| Formula | Space group | System | Method | Remark | Result | experimental value |
|---|---|---|---|---|---|---|
| rhombohedral copper niobium oxide (CuNbO3) | R-3c, no. 167 | -1% uniaxial deformation along [11-20] | PBE | doubtful: the gap is so narrow that the bands may be inverted | electron effective mass m* 0.50 m₀ | - |
| rock-salt VN | Fm-3m, no. 225 | - | r2SCAN | - | bulk modulus B0 337 GPa | VN (Fm-3m): bulk modulus 267.7 GPa (film, from elastic constants measured by line-focus acoustic microscopy) |
| AlBCO | - | atomically thin sheet | PW91 | doubtful | ionization energy 4.51 eV | - |
| TiGe | F-43m | - | r2SCAN | doubtful: the cell is unstable against strain in DFT | elastic constant C11 63.02 GPa; elastic constant C12 68.33 GPa; elastic constant C44 -3.22 GPa | - |
| trigonal ordered Sc0.5Ga0.5N | P3m1, no. 156 | - | LAK | - | V/N 13.3 Å³ per atom | - |
| monoclinic vanadium platinum telluride (VPtTe4) | P2/m, no. 10 | at 6 GPa | PBEsol | - | net magnetization 0.26 μB per atom | - |
| SC16 GaAs | Pa-3 | at 2 GPa | revPBE | doubtful | lowest q = 0 optical phonon frequency ν_opt (minus sign if imaginary) 62.82 cm-1 | - |
| MgHfO3 | Cmce | - | LDA | - | hole effective mass mh* harmonically averaged over directions 1.436 m₀ | - |
| hexagonal LaYBr3Cl3 | P-6, no. 174 | +2.25% equibiaxial strain in (0001) | r2SCAN | doubtful | hole effective mass mh* harmonically averaged over directions 1.104 m₀ | - |
| orthorhombic osmium silicide (Os2Si3) | Pbcn, no. 60 | -1.5% equibiaxial strain in (001) | PBEsol | - | lattice parameter a 10.98 angstrom; lattice parameter b 8.836 angstrom; lattice parameter c 5.649 angstrom; mass density 11.26 g/cm3; nearest-neighbor distance averaged over all atoms 2.351 angstrom; min. Os–1NN distance 2.317 angstrom | Os2Si3 (Pbcn): a = 11.094, b = 8.927, c = 5.551 Å (diffraction, on the paper's own axes); unstrained Os2Si3 (orthorhombic, Pbcn): density 11.15 g/cm³ (X-ray density) |
| tetragonal ordered Zr0.5Ti0.5O2 | P-4m2, no. 115 | - | r2SCAN | doubtful: it includes the strain energy of another functional's geometry | E_form -3.44 eV atom⁻¹ | ZrTiO4 (orthorhombic alpha-PbO2 type, disordered, Pbcn): formation enthalpy -2015 kJ/mol (powder, 298 K, oxide-melt solution calorimetry with tabulated oxide enthalpies) |
| trigonal barium strontium tantalum oxide (Ba3SrTa2O9) | P-3m1, no. 164 | - | PBEsol | - | V/N 15.4 Å³ per atom | Ba3SrTa2O9 (P63/mmc): volume 16.34 Å³/atom (diffraction) |
| hexagonal ordered In0.5Ga0.5O | P63/mmc, no. 194 | - | MACE-MPA-0 (machine-learned potential) | - | E_form -1.51 eV atom⁻¹ | - |
| tetragonal Mn6ZnGeC2 | P4/mmm, no. 123 | shear strain of +6.75% between the [100] and [001] directions | PBE | - | D(E) averaged from about 0.2 eV below to about 0.2 eV above EF 0.721 states/eV per atom; near-EF spin polarization -40.58 %; largest atomic spin magnetic moment 2.167 μ_B | - |
| Ga2AlBi3 | P63mc | - | PBE+D3(BJ) | - | E_form 0.11 eV atom⁻¹ | - |
| orthorhombic Pd-Au compound PdAu7 | Cmmm, no. 65 | - | WC | - | V/N 17.0 Å³ per atom | - |
| tetragonal barium strontium hafnium oxide (BaSrHf2O6) | P4/mmm, no. 123 | - | PBE | - | shear modulus (VRH average) 96.83 GPa; Young's modulus E in the Hill approximation 240.9 GPa; VRH Poisson's ratio 0.244; polycrystalline longitudinal sound velocity 6.088 km/s; transverse sound velocity vt of the polycrystalline aggregate 3.542 km/s | - |
| monoclinic hafnium zirconium titanium nitride (HfZr3Ti2N6) | Cm, no. 8 | -1% equibiaxial strain in (001) | PET-OMat-S (machine-learned potential) | - | V/N 11.1 Å³ per atom | - |
| tetragonal GaPO4 | I-4, no. 82 | +3.6% uniaxial deformation along [110] | LDA | - | V/N 13.6 Å³ per atom | unstrained GaPO4 (P3121): volume 12.74 Å³/atom (293 K, diffraction) |
| tetragonal ordered CdS0.5Se0.5 | P-4m2, no. 115 | - | Stillinger-Weber (force field) | - | shear modulus (VRH average) 35.94 GPa; Young's modulus E in the Hill approximation 89.14 GPa; elastic constant C11 107.6 GPa; elastic constant C12 26.48 GPa; elastic constant C13 37.36 GPa; elastic constant C33 96.96 GPa | - |
| hexagonal scandium aluminum phosphide (Sc2AlP3) | P-6m2, no. 187 | - | PBEsol | - | E_form -1.01 eV atom⁻¹ | - |
| monoclinic nickel germanide (Ni5Ge3) | C2/c, no. 15 | -1% equibiaxial strain in (100) | PBE | - | D(E) averaged from about 0.4 eV below to about 0.4 eV above EF 0.568 states/eV per atom; energy relative to the unstrained structure 1.726 meV per atom; avg. in-plane stress (+ = tension) -2.293 GPa | - |
| monoclinic indium copper oxide (InCuO) | P2/c, no. 13 | - | vdW-DF-cx | - | D(E) averaged from about 0.4 eV below to about 0.4 eV above EF 0.236 states/eV per atom | - |
| PbGeO2 | P4mm | - | LAK | - | hole effective mass mh* harmonically averaged over directions 1.566 m₀ | - |